Computed values

CdCuTiSe₄ (I4̄) by DFT-PBEsol -> volume per atom 24.5 Å3/atom
C₆H₆IN (P2₁/m) by HSE06+D3 -> volume per atom 12.3 Å3/atom
HfTiMoPd (P4mm) by SCAN -> volume per atom 16.6 Å3/atom
Y₆ScInN₈ (C2/m), under biaxial strain of +1% in the (001) plane by DFT-r2SCAN -> volume per atom 14.2 Å3/atom
SO₂ (Aea2) by HSE06+D3 -> volume per atom 19.0 Å3/atom; vs lab value: volume = 18.45 Å³/atom (143 K, diffraction)
Ni₂PdIn₄ (R3̄m) by DFT-HSE06 -> volume per atom 19.3 Å3/atom
Pt (Fm-3m) by DFT-r2SCAN -> volume per atom 15.3 Å3/atom; vs lab value: volume = 15.08 Å³/atom (diffraction)
C₁₈Br₆ (Fdd2) by DFT (LDA) -> volume per atom 18.0 Å3/atom; vs lab value: volume = 19.28 Å³/atom (150 K, diffraction)
A15 V₃Sn by DFT-PBEsol -> volume per atom 14.7 Å3/atom; vs lab value: volume = 14.99 Å³/atom (diffraction)
CsCl-type NpSe by MACE-MPA-0 (machine-learned potential) -> volume per atom 22.0 Å3/atom
body-centered cubic K by DFT (LDA) -> volume per atom 58.6 Å3/atom; vs lab value: volume = 71.77 Å³/atom (66 K, diffraction)
Cu₂In₃Si₂ (C2/m) by PET-MAD-S 1.6 (machine-learned potential) -> volume per atom 18.7 Å3/atom